compound & symmetry & case & method & remark & computed smallest direct gap [eV] & measured \\
\hline
Ge$_5$Si & P3m1 & at 1 GPa & PBE0 & - & 1.815 & - \\
Ti2SiGeO8 & Immm & +0.5% biaxial strain in the (001) plane & DFT-LDA & - & 1.070 & - \\
Sr$_2$PbHf$_3$O$_9$ & P4/mmm & - & PBE0@PBE & - & 5.296 & - \\
zinc-blende CdSe & F-43m & at 2 GPa & HSE & - & 1.320 & CdSe (sphalerite, F-43m) at ambient pressure: band gap = 1.7 eV (300 K, direct) \\
GeSi$_5$N$_8$ & I$\bar{4}$ & at 12 GPa & GGA-PBEsol & - & 3.988 & - \\
MgGa$_2$GeN$_4$ & I$\bar{4}$ & - & PBE0@PBE & - & 3.910 & - \\
AlBNAs & P-6m2 & - & DFT-LDA & - & 0.843 & - \\
Y$_3$Sc$_4$GaN$_8$ & Pmmm & - & HSE & - & 1.145 & - \\
zincblende boron monophosphide & F$\bar{4}$3m & -4.5% biaxial strain in the (111) plane & GGA-PBE & - & 2.563 & BP (F-43m): smallest direct gap = 4.25 eV (film, photo- and electroreflectance) \\
In4Te2SeS & P3m1 & +0.75% biaxial strain in the (0001) plane & HSE06@PBE & - & 0.566 & - \\
Sn4S5Se3 & - & sheet & PW91 & - & 1.070 & - \\
W$_3$MoO$_{12}$ & I4mm & +0.8% uniaxial strain along [001] & HSE06@PBE & - & 1.993 & - \\
B4 magnesium selenide & - & +1.8% shear strain between [0001] and [11-20] & HSEsol & - & 3.507 & unstrained MgSe (zinc blende, F-43m): band gap = 4.05 eV (300 K) \\
hexagonal Ge2Sb2Te5 & P-3m1 & at 4.5 GPa & PBE0 & doubtful: the run may have ended in a false, metastable or unconverged electronic or spin state & 0.638 & Ge2Sb2Te5 (hexagonal, P-3m1) at ambient pressure: optical gap = 0.5 eV \\
Zn$_2$As$_3$I & C2/c & - & PBE+D2 & - & 1.185 & - \\
O3-lithium cobaltate & - & +3% biaxial strain in the (0001) plane & HSE & - & 4.201 & - \\
Ag4ClI3 & Cm & at 0.5 GPa & HSE06@PBE & - & 2.261 & - \\
ScPb$_2$TaO$_6$ & Amm2 & +1% uniaxial strain along [001] & PBEsol0 & - & 4.556 & - \\
InAl$_3$N$_4$ & Cm & -3% uniaxial strain along [010] & optB88-vdW & - & 2.196 & - \\
ScInN$_2$ & R$\bar{3}$m & +2% biaxial strain in the (0001) plane, other dimensions held & HSE & - & 2.465 & - \\
Ga$_4$Al$_4$P$_7$As & P3m1 & +1% uniaxial strain along [0001] & GGA-PBEsol & - & 1.230 & - \\
In$_4$Ga$_4$SSe$_7$ & P3m1 & - & HSE06@PBE & - & 1.108 & - \\
Sr4IBr7 & Cm & - & PBE0 & - & 5.835 & - \\
K$_6$TaNbSe$_{16}$ & C2 & +2% biaxial strain in the (001) plane & GGA-PBE & - & 0.722 & - \\
gallium(III) phosphide & - & - & GW (G0W0@PBE) & - & 2.680 & smallest direct gap = 2.77 eV (298 K, spectroscopic ellipsometry) \\
Na2MoO4 & Fd-3m & +1.5% biaxial strain in the (111) plane, other dimensions held & GGA-PBE & - & 4.321 & unstrained Na2MoO4 (Fd-3m): optical gap = 4.57 eV (absorption edge from [F(R)hv]^2 plot, UV-Vis diffuse reflectance) \\
β-Li2SO4 & P21/c & -1% uniaxial strain along [010] & RPBE & - & 5.900 & - \\
Ga$_3$PAs$_2$ & P3m1 & +0.75% biaxial strain in the (0001) plane & GW (G0W0@PBEsol) & doubtful: the k-mesh, or the interpolation on it, may be too coarse & 1.095 & - \\
thallium indium sulfide-III & - & -1% biaxial strain in the (11-20) plane & PW91 & doubtful: the gap is so narrow that the bands may be crossed or inverted & 1.195 & unstrained TlInS2 (monoclinic layered, C2/c): smallest direct gap = 2.28 eV (300 K, optical measurements) \\
ZrO2 & P42/nmc & +2.4% biaxial strain in the (001) plane & r²SCAN & - & 4.244 & ZrO2 (tetragonal, P42/nmc): smallest direct gap = 5.87 eV (film, nanostructure, 5 nm layers in Al2O3 nanolaminate, Al2O3 absorption subtracted, optical transmission and reflection) \\
GaInN$_2$ & P3m1 & - & GLLB-SC & - & 1.044 & In0.5Ga0.5N (alloy, wurtzite, P63mc): band gap = 1.75 eV (film, 295 K, optical absorption) \\
hafnium orthosilicate & Cmmm & on the lattice of GeSiO4 & GGA-PBE & - & 1.887 & - \\